* InGaO3 [R-3], (0001) surface, 18.8 Å film: PBE+D3 EA 4.6 eV
* ordered Al₀.₅Ga₀.₅As(010) surface [Cm], 9.9 Å film: HSE06@PBE EA 3.7 eV
* WS₂ (tungsten disulfide) [P6₃/mmc], 2D form, 2 layers: HSE06@PBE EA 3.6 eV; vs experiment: WS2 (R3m): electron affinity = 3.62 eV (film, 1 layer, inverse photoemission with UPS)
* ordered Mg₀.₅Cd₀.₂₅Zn₀.₂₅O(010) surface [Amm2], 16.0 Å film: HSE06@PBE EA 4.5 eV
* KScO2 [R-3m], (11-20) surface, 7.9 Å film: DFT-LDA EA 1.4 eV
* Sb₂S₃ (antimony sulfide) [R3̄m], 2D form, 3 layers: HSE06@PBE EA 5.0 eV
* Sb2Te3 [R-3m], sheet, 3 layers: DFT-LDA EA 4.6 eV
* chalcopyrite copper gallium diselenide(110) surface [I4̄2d], 5.9 Å film: PW91 EA 4.6 eV; vs experiment: CuGaSe2 (I-42d): electron affinity = 4 eV
* ZrNBr [Pmmn], sheet, 1 layer: HSE06@PBE EA 3.9 eV
* AlB₂N₂P(100) surface [Imm2], 6.7 Å film: DFT (PBEsol) EA 4.1 eV
* wurtzite indium nitride(112̄0) surface, 7.1 Å film: DFT (r2SCAN) EA 4.8 eV; vs experiment: InN (P63mc): electron affinity = 5.8 eV
* TiSnPtSe6 [Cm], sheet, 1 layer: DFT-LDA EA 5.1 eV